{"compound": "In2GaAlP4", "space_group": "No. 156", "method": "PET-OMat-S (machine-learned potential)", "shear modulus (Hill average) [GPa]": 37.09, "Young's modulus (Hill average) [GPa]": 93.92, "elastic constant C11 [GPa]": 117.2, "elastic constant C12 [GPa]": 44.62, "elastic constant C13 [GPa]": 34.77, "elastic constant C33 [GPa]": 140.4}
{"compound": "Sr2SnZrO6", "space_group": "Pmm2", "method": "SevenNet-0 (machine-learned potential)", "shear modulus (Hill average) [GPa]": 67.89, "Young's modulus (Hill average) [GPa]": 174.7}
{"compound": "ordered Ta0.5Nb0.5P", "space_group": "No. 187", "method": "PET-OMat-S (machine-learned potential)", "shear modulus (Hill average) [GPa]": 37.73, "Young's modulus (Hill average) [GPa]": 105.0, "elastic constant C11 [GPa]": 198.2, "elastic constant C12 [GPa]": 141.9, "elastic constant C13 [GPa]": 148.2, "elastic constant C33 [GPa]": 186.5}
{"compound": "trigonal Te", "space_group": "P3121", "method": "DFT (LDA)", "remark": "doubtful", "shear modulus (Hill average) [GPa]": 25.74, "Young's modulus (Hill average) [GPa]": 63.98, "elastic constant C11 [GPa]": 61.28, "elastic constant C12 [GPa]": 15.54, "elastic constant C13 [GPa]": 37.94, "elastic constant C33 [GPa]": 95.22, "experiment": "shear modulus = 16.67 GPa (A8, approximate), Young's modulus = 41 GPa, C11 = 32.57 GPa (single crystal), C12 = 9 GPa (single crystal, 293 K, ultrasonic), C13 = 24.9 GPa (trigonal, single crystal, constant electric field), C33 = 71 GPa (single crystal)"}
{"compound": "ordered Sn0.375Ge0.375Si0.25", "space_group": "No. 156", "method": "GFN1-xTB (tight binding)", "shear modulus (Hill average) [GPa]": 10.34, "Young's modulus (Hill average) [GPa]": 29.13, "elastic constant C11 [GPa]": 58.80, "elastic constant C12 [GPa]": 51.64, "elastic constant C13 [GPa]": 38.66, "elastic constant C33 [GPa]": 116.7}
{"compound": "InSb3Se2Te4", "space_group": "Pm", "method": "PET-MAD-S 1.6+D3(BJ) (machine-learned potential)", "shear modulus (Hill average) [GPa]": 17.03, "Young's modulus (Hill average) [GPa]": 43.09, "Poisson's ratio (Hill average)": 0.265}
{"compound": "Sc2Ga2Al3N7", "space_group": "No. 8", "method": "PET-OMAD-S (machine-learned potential)", "shear modulus (Hill average) [GPa]": 150.4, "Young's modulus (Hill average) [GPa]": 366.2}
{"compound": "FeSi2", "space_group": "P4/mmm", "method": "PET-OMat-S (machine-learned potential)", "shear modulus (Hill average) [GPa]": 112.3, "Young's modulus (Hill average) [GPa]": 277.1, "elastic constant C11 [GPa]": 318.4, "elastic constant C12 [GPa]": 79.00, "elastic constant C13 [GPa]": 83.40, "elastic constant C33 [GPa]": 451.0, "experiment": "FeSi2 (Cmce): Young's modulus = 205 GPa"}
{"compound": "rock-salt lead monoselenide", "space_group": "No. 225", "method": "DFT (PBE)", "shear modulus (Hill average) [GPa]": 27.25, "Young's modulus (Hill average) [GPa]": 68.45, "elastic constant C11 [GPa]": 115.4, "elastic constant C12 [GPa]": 12.42, "elastic constant C44 [GPa]": 17.27, "experiment": "shear modulus = 25.4 GPa, Young's modulus = 65.2 GPa (rock salt, ultrasonic sound velocity), C11 = 124 GPa (300 K), C12 = 19.3 GPa (rock salt, 298 K), C44 = 15.9 GPa (300 K)"}
{"compound": "WMoIrAg", "space_group": "No. 25", "method": "SevenNet-0 (machine-learned potential)", "remark": "doubtful: it relaxed to a cell whose proportions differ from the given one's by over 8%", "shear modulus (Hill average) [GPa]": 57.38, "Young's modulus (Hill average) [GPa]": 161.4, "Poisson's ratio (Hill average)": 0.406, "longitudinal speed of sound in a polycrystal [km/s]": 4.864, "transverse speed of sound in a polycrystal [km/s]": 1.934, "elastic Debye temperature [K]": 260.6}
{"compound": "ZrVC2", "space_group": "No. 123", "method": "PET-OMat-S (machine-learned potential)", "shear modulus (Hill average) [GPa]": 163.8, "Young's modulus (Hill average) [GPa]": 399.5, "elastic constant C11 [GPa]": 444.6, "elastic constant C12 [GPa]": 154.7, "elastic constant C13 [GPa]": 107.0, "elastic constant C33 [GPa]": 508.2}
{"compound": "Sc2ZnO4", "space_group": "No. 227", "method": "rigid-ion Morse (force field)", "shear modulus (Hill average) [GPa]": 75.79, "Young's modulus (Hill average) [GPa]": 197.6, "elastic constant C11 [GPa]": 251.8, "elastic constant C12 [GPa]": 125.4, "elastic constant C44 [GPa]": 85.57, "Poisson's ratio (Hill average)": 0.303}
{"compound": "Ga3P2As", "space_group": "No. 156", "method": "MACE-MPA-0 (machine-learned potential)", "shear modulus (Hill average) [GPa]": 41.27, "Young's modulus (Hill average) [GPa]": 105.2, "elastic constant C11 [GPa]": 138.3, "elastic constant C12 [GPa]": 50.36, "elastic constant C13 [GPa]": 43.48, "elastic constant C33 [GPa]": 146.2}
{"compound": "HgBe3S3Se", "space_group": "No. 156", "method": "DFT (r2SCAN)", "shear modulus (Hill average) [GPa]": 41.64, "Young's modulus (Hill average) [GPa]": 106.3, "elastic constant C11 [GPa]": 129.2, "elastic constant C12 [GPa]": 48.02, "elastic constant C13 [GPa]": 42.46}
{"compound": "Ag", "space_group": "Fm-3m", "method": "EAM (force field)", "shear modulus (Hill average) [GPa]": 29.89, "Young's modulus (Hill average) [GPa]": 81.84, "elastic constant C11 [GPa]": 124.8, "elastic constant C12 [GPa]": 93.85, "elastic constant C44 [GPa]": 46.31, "Poisson's ratio (Hill average)": 0.369, "experiment": "shear modulus = 30.3 GPa (fcc), Young's modulus = 79 GPa (fcc), C11 = 120 GPa (fcc, single crystal, 298 K), C12 = 93 GPa (cubic, single crystal, 298 K, adiabatic), C44 = 46.1 GPa (single crystal), Poisson's ratio = 0.37 (fcc, annealed)"}
{"compound": "Fe2CoNi", "space_group": "P4/mmm", "method": "EAM (force field)", "shear modulus (Hill average) [GPa]": 54.22, "Young's modulus (Hill average) [GPa]": 145.8, "elastic constant C11 [GPa]": 177.3, "elastic constant C12 [GPa]": 145.8, "elastic constant C13 [GPa]": 146.4, "elastic constant C33 [GPa]": 177.8}
{"compound": "GeSi3C3Sn", "space_group": "No. 6", "method": "PET-OMat-S (machine-learned potential)", "shear modulus (Hill average) [GPa]": 91.13, "Young's modulus (Hill average) [GPa]": 222.2, "Poisson's ratio (Hill average)": 0.219, "Vickers hardness (empirical estimate) [GPa]": 13.76, "longitudinal speed of sound in a polycrystal [km/s]": 7.463, "transverse speed of sound in a polycrystal [km/s]": 4.477}
{"compound": "wurtzite indium mononitride", "method": "DFT (PBEsol)", "shear modulus (Hill average) [GPa]": 53.32, "Young's modulus (Hill average) [GPa]": 141.3, "elastic constant C11 [GPa]": 213.2, "elastic constant C12 [GPa]": 107.2, "elastic constant C13 [GPa]": 88.03, "elastic constant C33 [GPa]": 222.4, "experiment": "C12 = 104 GPa (wurtzite, 300 K); InN (P63mc): C11 = 225 GPa (film, grazing-incidence inelastic x-ray scattering), C13 = 108 GPa (film, grazing-incidence inelastic x-ray scattering), C33 = 265 GPa (film, grazing-incidence inelastic x-ray scattering)"}
{"compound": "In3PAs2", "space_group": "No. 44", "method": "MACE-MPA-0 (machine-learned potential)", "shear modulus (Hill average) [GPa]": 23.68, "Young's modulus (Hill average) [GPa]": 62.66, "Poisson's ratio (Hill average)": 0.323, "Vickers hardness (empirical estimate) [GPa]": 3.576, "longitudinal speed of sound in a polycrystal [km/s]": 4.215, "transverse speed of sound in a polycrystal [km/s]": 2.156}
{"compound": "LaOH", "space_group": "No. 70", "method": "MACE-MPA-0 (machine-learned potential)", "shear modulus (Hill average) [GPa]": 31.59, "Young's modulus (Hill average) [GPa]": 83.90}
{"compound": "CdZnSSe", "space_group": "No. 156", "method": "Stillinger-Weber (force field)", "shear modulus (Hill average) [GPa]": 35.96, "Young's modulus (Hill average) [GPa]": 91.17, "elastic constant C11 [GPa]": 118.9, "elastic constant C12 [GPa]": 41.95, "elastic constant C13 [GPa]": 37.47, "elastic constant C33 [GPa]": 117.5}
{"compound": "Zn4HfSnO8", "space_group": "P2/m", "method": "SevenNet-l3i5 (machine-learned potential)", "shear modulus (Hill average) [GPa]": 57.13, "Young's modulus (Hill average) [GPa]": 152.0, "Poisson's ratio (Hill average)": 0.330, "longitudinal speed of sound in a polycrystal [km/s]": 5.785, "transverse speed of sound in a polycrystal [km/s]": 2.914, "elastic Debye temperature [K]": 423.7}
{"compound": "Hf4TiC2N3", "space_group": "No. 160", "method": "PET-MAD-S 1.6 (machine-learned potential)", "shear modulus (Hill average) [GPa]": 159.2, "Young's modulus (Hill average) [GPa]": 386.2, "elastic constant C11 [GPa]": 429.7, "elastic constant C12 [GPa]": 118.8, "elastic constant C13 [GPa]": 128.7, "elastic constant C33 [GPa]": 404.3}
{"compound": "AuCu3-type ScIn3", "method": "PET-OMat-S (machine-learned potential)", "shear modulus (Hill average) [GPa]": 17.71, "Young's modulus (Hill average) [GPa]": 47.88, "elastic constant C11 [GPa]": 73.12, "elastic constant C12 [GPa]": 44.29, "elastic constant C44 [GPa]": 20.32, "Poisson's ratio (Hill average)": 0.352}
{"compound": "PtNiCu2Al4", "space_group": "No. 47", "method": "PET-OMat-S (machine-learned potential)", "shear modulus (Hill average) [GPa]": 44.01, "Young's modulus (Hill average) [GPa]": 119.5}
{"compound": "lanthanum hexaboride", "space_group": "No. 221", "method": "MACE-MPA-0 (machine-learned potential)", "shear modulus (Hill average) [GPa]": 104.3, "Young's modulus (Hill average) [GPa]": 267.0, "elastic constant C11 [GPa]": 417.9, "elastic constant C12 [GPa]": 94.19, "elastic constant C44 [GPa]": 77.15, "Poisson's ratio (Hill average)": 0.280, "experiment": "Young's modulus = 400 GPa, C11 = 453.3 GPa (single crystal, 300 K, sound velocity), C12 = 18.2 GPa (single crystal, 300 K, sound velocity), C44 = 84 GPa (single crystal, 200 K, ultrasonic), Poisson's ratio = 0.2"}
{"compound": "Ti2SnGeO8", "space_group": "Cmm2", "method": "MACE-MPA-0 (machine-learned potential)", "shear modulus (Hill average) [GPa]": 99.94, "Young's modulus (Hill average) [GPa]": 255.0, "Poisson's ratio (Hill average)": 0.276, "longitudinal speed of sound in a polycrystal [km/s]": 7.824, "transverse speed of sound in a polycrystal [km/s]": 4.353, "elastic Debye temperature [K]": 651.1}
{"compound": "Ti3Ni3Ge2Si", "space_group": "P-6", "method": "MACE-MPA-0 (machine-learned potential)", "shear modulus (Hill average) [GPa]": 73.86, "Young's modulus (Hill average) [GPa]": 191.2, "elastic constant C11 [GPa]": 221.1, "elastic constant C12 [GPa]": 94.16, "elastic constant C13 [GPa]": 132.6, "elastic constant C33 [GPa]": 245.3}
{"compound": "2H-gallium(III) antimonide", "method": "DFT (PBEsol)", "shear modulus (Hill average) [GPa]": 30.41, "Young's modulus (Hill average) [GPa]": 76.05, "elastic constant C11 [GPa]": 96.56, "elastic constant C12 [GPa]": 33.57, "elastic constant C13 [GPa]": 21.83, "elastic constant C33 [GPa]": 109.6, "experiment": "GaSb (cubic, F-43m): Young's modulus = 76 GPa (298 K); GaSb (phase not stated): shear modulus = 34.2 GPa (isotropic average)"}
{"compound": "CoCu", "space_group": "No. 187", "method": "EAM (force field)", "shear modulus (Hill average) [GPa]": 60.97, "Young's modulus (Hill average) [GPa]": 159.9, "elastic constant C11 [GPa]": 236.2, "elastic constant C12 [GPa]": 120.5, "elastic constant C13 [GPa]": 71.93, "elastic constant C33 [GPa]": 267.9}
{"compound": "ordered Hf0.25Zr0.75O2", "space_group": "No. 111", "method": "DFT (PBEsol)", "shear modulus (Hill average) [GPa]": 74.87, "Young's modulus (Hill average) [GPa]": 199.1, "elastic constant C11 [GPa]": 476.7, "elastic constant C12 [GPa]": 130.6, "elastic constant C13 [GPa]": 68.30}
{"compound": "K2NiF4-type Sr2ZrO4", "system": "under an applied pressure of 4 GPa", "method": "rigid-ion Morse (force field)", "shear modulus (Hill average) [GPa]": 65.44, "Young's modulus (Hill average) [GPa]": 170.2, "elastic constant C11 [GPa]": 338.6, "elastic constant C12 [GPa]": 55.29, "elastic constant C13 [GPa]": 64.25, "elastic constant C33 [GPa]": 244.0}